Computed values

crystal & space group & case & method & result & measured \\
\hline
La$_{2}$P$_{4}$O$_{13}$ & C222$_{1}$ & - & an estimate of Ce³⁺'s light (PBEsol ΔSCF and a learned potential's force constants) & estimated Stokes shift of Ce³⁺ 0.12 eV; estimated width of each of Ce³⁺'s two emission bands at 300 K 149 meV & - \\
wurtzite ZnTe & - & - & r²SCAN & electronic permittivity by r2SCAN 7.66 & ZnTe (F-43m): electronic permittivity = 7.28 (300 K) \\
ZnCu$_{2}$GeTeSe$_{3}$ & P1 & - & the study of doping limits (r2SCAN+rVV10, against HSE06's band edges) & n-type doping limit below the conduction-band bottom 0.53 eV; p-type doping limit above the valence-band top -0.03 eV; lower doping limit -0.03 eV & - \\
Ni$_{7}$CoSi$_{8}$ & P$\bar{1}$ & ($\bar{1}$11) facet, spin polarization neglected & r²SCAN & surface energy 1.89 J/m² & - \\
V$_{2}$Cu$_{2}$CaO$_{8}$ & P2$_{1}$/c & (001) facet & r2SCAN+U & surface energy 0.52 J/m² & - \\
MoSi & P4/nmm & (001) facet & PBEsol & surface energy 2.40 J/m² & - \\
Al$_{2}$PbGe$_{2}$O$_{8}$ & P$\bar{3}$ & - & r2SCAN+rVV10 & net moment 0.00 μB per atom & - \\
MgZr8 & Cmcm & (041) surface & r²SCAN & work function 3.48 eV & - \\
Na$_{4}$AlHfSi$_{2}$O$_{12}$P & Cc & Na-site vacancy (VNa) & the study of a defect (r2SCAN, against HSE06's band edges, with one trapped carrier's self-interaction removed) & defect's formation energy in mid-gap, under the growth that favours it -0.14 eV & - \\
IrTa$_{4}$ & I4/m & (110) facet & r²SCAN & surface energy 2.91 J/m² & - \\
Y3InO6 & R-3 & - & r²SCAN & binding energy of a hydrogen-like donor 64.1 meV; orbital radius of a hydrogen-like donor 9.7 Å; static permittivity that screens a point charge 11.6 & - \\
Zn$_{3}$TeSe$_{2}$ & Cc & - & HSE06+D3 & energy of formation -0.72 eV per atom & - \\